Simulation summary

Compound & Symmetry & Case & Functional & Remark & Result & experiment \\
\hline
Ga$_3$In$_4$P$_5$Sb$_2$ & #160 & - & r²SCAN & - & ΔH$_f$ 0.0 eV per atom & - \\
Cs$_2$HAuBr$_6$ & #139 & lattice parameters set to Cs$_2$HAuI$_6$ values & GGA-PBEsol & - & m$_e$* 1.14 m₀ & - \\
CaSrSTe & R3m & - & GGA-PBEsol & - & incompressibility 46 GPa & - \\
CrSb$_2$ & #34 & - & r²SCAN+rVV10 & - & net magnetic moment μ 0.0 μB per atom & CrSb2 (I4/mcm): saturation moment per atom = 0.4 μB (saturation moment) \\
La3Pt3InGaSn & Pm & -3% biaxial strain in the (100) plane & GGA-PBEsol & - & D(E) averaged from about 0.2 eV below to about 0.2 eV above E$_F$ 0.575 states/eV per atom; elastic strain energy 22.06 meV/atom; mean in-plane normal stress in the tension-positive convention -5.473 GPa & - \\
Be$_4$Cd$_2$Se$_3$Te$_3$ & #156 & - & r²SCAN & without LO-TO splitting & highest optical phonon frequency at Γ 547 cm^-1 & - \\
ilmenite-type MgGeO$_3$ & - & R-3 ordering, 25% unlike pairs & HSE06 & - & atomic volume 10 Å³ per atom & MgGeO3 (R-3): volume = 9.67 Å³/atom (diffraction) \\
B20 CrGe & P213 & -3% biaxial strain in the (001) plane, other dimensions held & GGA-PBEsol & - & D(E) averaged from about 0.2 eV below to about 0.2 eV above E$_F$ 1.000 states/eV per atom; spin polarisation of the electronic states near the Fermi level 18.06 %; maximum local spin moment 0.534 μB; mean in-plane normal stress in the tension-positive convention -15.31 GPa & - \\
GaAlN2 & Pca21 & - & r²SCAN & - & direction-averaged hole mass m$_h$ (harmonic mean) 0.651 m₀ & - \\
C$_4$H$_{10}$O & #1 & - & TM & - & m$_e$* 1.84 m₀ & - \\
SiO$_2$ & #14 & (100)-plane biaxial strain: -0.75% & TASK & - & m$_e$* 0.59 m₀ & SiO2 (amorphous): electron mass = 0.5 m_e (film, tunnelling effective mass, thermally grown thin oxide, Fowler-Nordheim tunnelling) \\
Pt2Si3 & P63/mmc & +1% biaxial strain in the (10-10) plane & r²SCAN & - & c-axis lattice parameter 12.14 Å; density 9.818 g/cm3; average nearest-neighbour interatomic distance 2.467 Å; shortest Pt–X distance (X in the first shell) 2.423 Å; longest Pt–neighbour distance in the first coordination sphere 2.740 Å; strain perpendicular to the (10-10) plane -1.115 % & Pt2Si3 (P63/mmc): a = 3.841, c = 11.924 Å (film, X-ray diffraction) \\